Computed values

Ca2N2H in C2/c by rVV10 (remark: doubtful: it includes the strain energy of another functional's geometry) -> formation enthalpy -0.73 eV per atom
RhNiAl2 in P4/mmm, #123 by SevenNet-l3i5 (machine-learned potential) -> wavenumber of the lowest-lying optical phonon at the Brillouin zone centre (negative if imaginary) 97.33 cm^-1
Ga4AlAs3N2 in C2, #5 by PET-OMat-S+D3(BJ) (machine-learned potential) -> bulk elastic modulus 97 GPa
CuAg2O in C2/m, #12 by HSE06 -> computed electronic band gap 0.00 eV
ordered Mg0.5Zn0.5PbAs2 in I-4, #82 by MACE-MPA-0 (machine-learned potential) -> cell volume per atom 28.5 Å³ per atom
vanadium monoxide (VO) in P4/nmm, #129 by MACE-MPA-0 (machine-learned potential) (remark: doubtful: it relaxed to a cell whose proportions differ from the given one's by over 8%) -> cell volume per atom 11.0 Å³ per atom [measured: VO (Fm-3m): volume 8.74 Å³/atom (diffraction)]
YTiB4 in P6/mmm, #191 by PET-OMat-S (machine-learned potential) -> cell volume per atom 10.2 Å³ per atom
anti-ThCr2Si2-type Er2BiO2 in I4/mmm, #139 by PBEsol -> cell volume per atom 19.9 Å³ per atom
ordered Ba0.5Sr0.5La2ZnO5 in I422, #97 by PBEsol -> static dielectric constant 55.8
PdIn in Pnma, #62 by PET-MAD-S 1.6 (machine-learned potential) -> wavenumber of the lowest-lying optical phonon at the Brillouin zone centre (negative if imaginary) 67.98 cm^-1
SnWPt2S4Se4 in C2/m by rVV10 (remark: doubtful: the cell and its end members may not have kept one structure) -> formation energy referenced to the P-3m1 phases of SnPtS2Se2 and WPtS2Se2 -34.37 meV per atom
ordered Hg0.25Zn0.75S0.75Te0.25 in P3m1, #156 by PBEsol -> cell volume per atom 22.5 Å³ per atom
MgFePt2 in P4/mmm, #123 by PBEsol (remark: without LO-TO splitting) -> highest Γ-point phonon frequency 307 cm^-1
AuAlS2 in R-3m, #166 by LDA (remark: doubtful: it includes the strain energy of another functional's geometry) -> formation enthalpy -0.83 eV per atom
AgNCO in P2_1/m, #11, (001)-plane biaxial strain: +2% by r2SCAN+D3(BJ) (remark: without LO-TO splitting) -> highest Γ-point phonon frequency 2238 cm^-1 [measured: unstrained AgNCO (P21/m): highest zone-centre phonon 2152 cm⁻¹ (powder, FT-IR absorption)]
dimolybdenum carbide (Mo2C) in P-3m1, #164 by r²SCAN -> near-Fermi-level density of states (DOS, window half-width ≈ 0.2 eV) 0.467 states/eV per atom, avg. Fermi velocity v_F 6.504 10⁵ m/s